DFT results

DFT-r2SCAN predicts that LiZrCu₄ (F4̄3m, #216) has a volume of 14 Å³ per atom.
PET-MAD-S 1.6 (machine-learned potential) gives AuSnSb (P4222) a highest zone-centre vibration of the computed cell of 137.4 cm⁻¹ and an energy relative to the F-43m order of 13.03 meV/atom.
r2SCAN+D3(BJ)-ATM gives Zr₃Ti₃CN₂ (P31m, #157) a magnetic moment of 0.2 μB per atom.
optPBE-vdW predicts that Sn₂GeSe₆ (R3̄, #148) has a formation energy of -0.3 eV per atom.
r2SCAN+D3(BJ) gives C₁₈H₁₆N₂O₄ (P1̄, #2) (pressure: 3 GPa) a lattice constant a of 5.586 Å, a lattice constant b of 7.263 Å, a lattice constant c of 8.378 Å, a density of 1.674 g/cm³, a mean distance to the nearest neighbour of 1.123 Å and a shortest distance from H to its first shell of neighbours of 1.076 Å. When C18H16N2O4 (P-1) is measured, a = 5.741, b = 8.219, c = 8.838 Å (single crystal, 293 K, single-crystal X-ray diffraction, on the paper's own axes).
HSE12 gives rock-salt TaC (Fm3̄m, #225) (-1.2% biaxial strain parallel to (111)) a density of states within about 0.2 eV of the Fermi level of 0.234 states/eV per atom, a mean Fermi velocity of 12.67 10⁵ m/s, an energy relative to the unstrained cell of 7.041 meV/atom and a mean in-plane stress, positive in tension of -8.803 GPa.
DFT-PBEsol gives Mg₃CdF₈ (Cmmm, #65) (-1.5% biaxial strain parallel to (100)) an electron effective mass of 0.56 electron masses.
DFT-PBEsol predicts that Pb₃Cd₂Se₅ (R3̄m, #166) (+1% [112̄0] uniaxial strain) (remark: doubtful: the gap is so narrow that the bands may be inverted) has an electron effective mass of 0.17 electron masses.
DFT-PBEsol gives Ga₂AlSb₂P (Imm2, #44) (remark: doubtful) a mean electronic relative permittivity of 14.11 and a long-wavelength refractive index (mean over directions) of 3.757.
DFT-HSE06 predicts that Ti₄PtAl₅ (P4/mmm, #123) (remark: doubtful: it includes the strain energy of another functional's geometry) has a formation energy of -0.6 eV per atom.
DFT-PBEsol gives CoNi₅Cu₄ (P4/mmm, #123) a largest spin moment on one atom of 1.651 μB.
rev-vdW-DF2 predicts that IrTeBr (C2/m, #12) has a volume of 25 Å³ per atom.
DFT-PBEsol predicts that CoAu₆Al (P4/mmm, #123) (remark: not the ground state) has a largest spin moment on one atom of 1.660 μB.
DFT-PBEsol gives Sc₂MnNi₃ (Cmmm, #65) (+1.6% [001] uniaxial strain) a lattice constant a of 4.121 Å, a lattice constant b of 12.56 Å, a lattice constant c of 3.239 Å, a density of 6.357 g/cm³, a mean distance to the nearest neighbour of 2.563 Å and a shortest distance from Ni to its first shell of neighbours of 2.527 Å.
optB88-vdW gives ScIrCoGe (F4̄3m, #216) (pressure: 20 GPa) a magnetic moment of 0.3 μB per atom.
SevenNet-l3i5 (machine-learned potential) predicts that Pb₂Ti₂O₅ (P4/mmm, #123) has a lowest optical phonon at the zone centre (negative if imaginary) of -95.58 cm⁻¹.